[HSE06 hybrid DFT] CsLiGeF₆ in P312, trigonal: calculated energy gap = 8.48 eV
[mTASK] Cd₃In₂GaP₃Se₃ in Cm, monoclinic, at 2 GPa: calculated energy gap = 2.03 eV
[GW (G0W0 from r2SCAN)] HgGaBr₄ (mercury gallium bromide) in P-1, triclinic: calculated energy gap = 4.32 eV
[PBE0] ordered In₁.₅Ga₀.₅O₃ in R3, rhombohedral: calculated energy gap = 3.78 eV
[CAM-B3LYP] ScCuO₂ (scandium copper oxide) in C2/m, monoclinic: calculated energy gap = 6.80 eV; vs expt.: ScCuO2 (phase not stated): optical gap 3.3 eV
[DFT (PBEsol)] Al₂S₂Se in Imm2, orthorhombic, on the lattice of Ga2S2Se: calculated energy gap = 1.06 eV
[DFT (PBEsol)] Mg-Co-Sn compound Mg₂CoSn in P6₃/mmc, hexagonal, +2% uniaxial strain along [11-20], other dimensions held: calculated energy gap = 0.00 eV
[WC] W-Mo compound WMo₈ in I4/mmm, tetragonal: calculated energy gap = 0.00 eV
[SCAN] Cu₂MgSiS₄ in I-42m, tetragonal, on the lattice of Cu2CdSiS4: calculated energy gap = 1.93 eV; vs expt.: unstrained Cu2MgSiS4 (Pmn21): band gap 3.2 eV (powder, UV/Vis/NIR diffuse reflectance)
[HSE06 hybrid DFT] Fe-Co-Pb compound FeCo₂Pb in Fm-3m, cubic, on the lattice of FeCo2Ge: calculated energy gap = 0.00 eV
[DFT (PBEsol)] RaPbSe₂ (radium lead selenide) in R-3m, rhombohedral: calculated energy gap = 1.34 eV
[r2SCANh] CaLaNS in R3m, rhombohedral: calculated energy gap = 2.90 eV